Computed values

When Na2S (Fm-3m) is measured, the volume is 23.39 Å³/atom (diffraction). According to RPBE, antifluorite disodium sulfide has a V/N of 25 A^3/atom.
According to DFT (PBE), GaAl$_2$P$_3$ (space group Cmc2$_1$) (Cmc21 site ordering, fraction of unlike pairs = 44%) has a total-energy difference E − E(ordered Cm) of -0.033 meV/atom.
In experiments on unstrained GaSe (R3m), the band gap is 2.1 eV (Photoluminescence). According to r2SCAN+D3(BJ), 3R-gallium monoselenide (+1.2% (0001) biaxial strain) has a calculated E$_g$ of 1.1 eV.
At the GFN1-xTB (tight binding) level, AgC$_{12}$ (space group P6/mmm) shows a N(E) within ~0.4 eV of E$_F$ of 0.187 states/eV per atom.
According to PBE+U, Ba$_3$LuV$_2$O$_9$ (space group P6$_3$/mmc) has a ΔE$_f$ of -3.1 eV atom⁻¹.
As measured, unstrained BeO (wurtzite, P63mc) has an electronic permittivity of 3. At the DFT (r2SCAN) level, β-beryllium monoxide (+2% (001) biaxial strain) shows a lowest ω$_{opt}$(Γ) (< 0 if imaginary) of 198.7 1/cm and a mean high-frequency relative permittivity of 2.880.
According to DFT (PBE), NaSnIBr$_2$ (space group P4/mmm) has a calculated smallest valence-to-conduction band gap at the same k-point of 0.224 eV.
According to DFT (PBEsol), Gd$_2$GeSi (space group Amm2) (-0.8% (001) biaxial strain) has a N(E) within ~0.2 eV of E$_F$ of 0.666 states/eV per atom, an average Fermi velocity of 3.360 10⁵ m/s, a spin polarisation near the Fermi level of -24.22 %, a largest local magnetic moment (spin contribution) of 6.885 μ_B, an E$_{strain}$ of 1.941 meV/atom and an average in-plane normal stress (+ tensile, − compressive) of -1.614 GPa.
According to MACE-MPA-0 (machine-learned potential), In$_3$GaO$_6$ (space group R3) has a V/N of 12 A^3/atom.
At the DFT (PBEsol) level, SrCaO2 (space group R-3m) (at 2 GPa) shows a calculated smallest valence-to-conduction band gap at the same k-point of 3.516 eV.
At the DFT (PBE) level, InGa$_3$O$_6$ (space group Cm) ([100] axis strained uniaxially by -2%) shows an E$_{strain}$ of 1.929 meV/atom and a stress along the uniaxial loading direction (positive for tension) of -2.462 GPa.
At the DFT (PBEsol) level, InYAl$_2$N$_4$ (space group P$\bar{4}$2m) (+0.5% (110) biaxial strain) shows a harmonic mean of the directional hole effective masses of 1.367 m_e.